Ba2Sn(BO3)2 [C2/m]; HSE06; calculated least direct gap: 3.37 eV
HfTaC2 [R-3m]; r²SCAN; net moment: 0.0 μB per atom
GeOsS [#31]; r2SCAN, of the electrons alone, at long wavelengths; refractive index: 4.080; birefringence: 0.445
NaScTi2O6 [#7]; r²SCAN; net moment: 0.0 μB per atom
CsH [#221]; perturbation theory for the dielectric response (r2SCAN); electronic permittivity behind the polarons: 3.44
Li2Mg5Hf10N16 [#166]; r²SCAN; energy of formation: -1.7 eV per atom
ReBO4 [I41/amd]; HSE06; calculated band gap: 1.0 eV
YInO3 [#161]; r²SCAN (remark: without LO-TO splitting); top optical phonon: 595 cm⁻¹ [lab value: YInO3 (P63cm): highest zone-centre phonon = 611 cm⁻¹ (powder, 295 K, Raman)]
Ba2GeSb4S10 [#135]; HSE06; calculated least direct gap: 1.85 eV
Sr2Rh5B4 [Fmmm]; r²SCAN; energy of formation: -0.6 eV per atom
Na2Ti(BO3)2 [#148]; r²SCAN; density: 3.12 g/cm³; energy above competing phases: -3 meV/atom; cohesive energy: 5.99 eV/atom
InTiTaO6 [#7]; HSE06; calculated band gap: 4.9 eV
Rb2KGe3Cl9 [#11], window: 120 400; r2SCAN+rVV10; strongest Raman line between 120 and 400 cm⁻¹: 248 cm⁻¹; scattering efficiency of the strongest Raman line between 120 and 400 cm⁻¹: 496.9 10⁻⁹ per cm and steradian; scattering efficiency of all the Raman lines between 120 and 400 cm⁻¹, longitudinal ones aside: 933.3 10⁻⁹ per cm and steradian; share of the strongest Raman line between 120 and 400 cm⁻¹ in the spectrum's area: 48 %; highest vibration at Γ, without the longitudinal shift: 332 cm⁻¹
SnSbTe [#156]; r²SCAN; width of the hyperbolic range of photon energy: 0.00 eV; chroma C*: 2; lightness L*: 94; redness a*: 0.00; yellowness b*: 2; least plasma energy over polarisations: 7.88 eV
RbCdAs3O6 [Ama2]; r2SCAN, static, by perturbation theory; static d for like polarisations in the best direction: 4.32 pm/V; powder's static d: 1.91 pm/V
rhombohedral Bi2Te3, gap: own, wavelength: 589, thickness: 500; r2SCAN+D3 with independent particles and r2SCAN+D3's gap, where absorption reaches 1 per μm; photon energy at which absorption reaches 1 per μm: 0.96 eV
AgCuWSe4 [#23]; r2SCAN+D4; density-of-states mass of the electrons: 2.46 mₑ; electrons' least distance to the next band, among the states near their edge: 0.09 eV; electron mass in the lightest direction: 1.48 mₑ; electron mass in the heaviest direction: 6.43 mₑ; electrons' distance to the next band at their edge: 0.09 eV; density-of-states mass of the holes: 3.20 mₑ
Ba3TeO6 [#14]; r²SCAN; density: 6.38 g/cm³; energy above competing phases: -135 meV/atom; cohesive energy: 5.04 eV/atom
GaSI [#29]; HSE06+D3; calculated band gap: 3.3 eV
SbO(AsO4) [#19]; r2SCAN+rVV10; calculated Kane energy of the transition across the least direct gap: 0.08 eV
InSn [#47]; r²SCAN; resistivity at 300 K: 16 μΩ cm
Ca3Lu2Ge3O12 [Ia-3d]; r²SCAN; volume: 13 Å³ per atom
Tl5Se2I [#140]; r2SCAN+rVV10; hole mass in the heaviest direction: 0.51 mₑ; holes' distance to the next band at their edge: 0.07 eV; electrons' least distance to the next band, among the states near their edge: 0.03 eV; holes' least distance to the next band, among the states near their edge: 0.01 eV; mean mass of the heavier carrier: 0.36 mₑ; contrast between the electrons' and the holes' directions: 2.3
Ra2RhH4 [#139]; PBEsol; density: 7.13 g/cm³; states at Fermi level: 0.31 per eV per atom